Simulation summary

Q: What does r²SCAN+rVV10 give for sodium orthothiostannate (P-421c, tetragonal)?
A: The computed band gap is 2.61 eV.
In experiments on Na4SnS4 (tetragonal, second modification), the band gap is 3.25 eV.

Task: estimate the r²SCAN+U result for Bi2AlCrO6 (P21/c, monoclinic).
Answer: largest atom-resolved magnetic moment 2.43 μB, saturation magnetization 0.00 T and energy of the lowest non-ferromagnetic order relative to the ferromagnetic state -1 meV per magnetic atom

Task: estimate the r²SCAN+D4 result for C2N4S2 (P21/c).
Answer: V/N 16.4 Å³/atom

Q: What does r²SCAN give for KBe2AlF8 (C2/m)?
A: The enthalpy of formation is -3.57 eV atom⁻¹.

Task: estimate the r²SCAN result for MgHf (Pm-3m, cubic).
Answer: modulus of elasticity in shear 40 GPa and elastic modulus 103 GPa

Q: What does r²SCAN give for Sr2MnAlAsO3 (P4/nmm, tetragonal)?
A: The largest atom-resolved magnetic moment is 3.67 μB and the saturation magnetization is 0.00 T.

Task: estimate the an independent-particle absorption spectrum (r²SCAN+rVV10, shifted to HSE06's gap) result for PbLuCuS3 (Cmcm, orthorhombic) (gap: HSE06, wavelength: 589, thickness: 500).
Answer: computed energy of the absorption threshold above the fundamental gap 0.41 eV, real refractive index (589 nm) 3.16 and 589 nm birefringence 0.110

Q: What does r²SCAN give for KWOF5 (I4mm, tetragonal)?
A: The electronic part of the relative permittivity at the r²SCAN level is 1.79.

Q: What does HSE give for lutetium oxide iodide (Pmmn, orthorhombic)?
A: The computed smallest direct gap is 4.76 eV.

Q: What does r²SCAN+rVV10 give for Na4TlCl5 (I4/m, tetragonal)?
A: The computed band gap is 4.10 eV.

Q: What does PBEsol against the same mixture give for CsMnTe2 (I-4m2, tetragonal) (compare: mixture)?
A: The formation energy with respect to competing phases (PBEsol) is 148 meV per atom.

Task: estimate the r²SCAN result for ScHfIr8 (Amm2, orthorhombic).
Answer: bulk modulus B0 295 GPa

Task: estimate the r²SCAN result for vanadium mononitride (I41md, tetragonal).
Answer: net magnetic moment μ 0.00 μB per atom

Q: What does r²SCAN give for BaCaTi2O6 (Fm-3m, cubic)?
A: The net magnetic moment μ is 0.00 μB per atom.

Q: What does r²SCAN give for rutile NiF2 (P42/mnm)?
A: The mass per unit volume is 4.84 g/cm^3 and the cohesive energy per atom is 4.39 eV atom⁻¹.
Measurements on it find a density of 4.7 g/cm³ (tetragonal) and a cohesive energy of 4.26 eV per atom (heats of formation).

Task: estimate the HSEsol result for thallium indium sulfide (I4/mcm, tetragonal).
Answer: computed smallest direct gap 1.25 eV, mass per unit volume 6.39 g/cm^3 and E_hull (compound itself excluded from the hull) 21 meV per atom
Experiment gives TlInS2 (monoclinic layered, C2/c) a smallest direct gap of 2.28 eV (300 K, optical measurements).

Task: estimate the r²SCAN result for LiIn2F7 (Aem2).
Answer: enthalpy of formation -2.87 eV atom⁻¹

Q: What does HSE give for NaZnAuO2 (P4/nmm, tetragonal)?
A: The net magnetic moment μ is 0.00 μB per atom.

Q: What does HSE give for CsTl2LaF6 (P-3m1)?
A: The computed smallest direct gap is 5.44 eV, the mass per unit volume is 6.01 g/cm^3 and the E_hull (compound itself excluded from the hull) is 47 meV per atom.

Task: estimate the r²SCAN result for CsCuH2 (Immm, orthorhombic).
Answer: V/N 19.4 Å³/atom

Q: What does r²SCAN+U give for LiFeMo2O8 (P-1, triclinic)?
A: The V/N is 13.3 Å³/atom.
Experiment gives LiFeMo2O8 (P-1) a volume of 13.14 Å³/atom (173 K, diffraction).

Task: estimate the r²SCAN result for AgNCl (Fddd, orthorhombic).
Answer: ε∞ 3.13

Task: estimate the GGA-PBE result for NbWC2 (Pnma).
Answer: V/N 11.0 Å³/atom

Task: estimate the GGA-PBE result for Fe4Co3O2 (I4/mmm, tetragonal).
Answer: net magnetic moment μ 2.06 μB per atom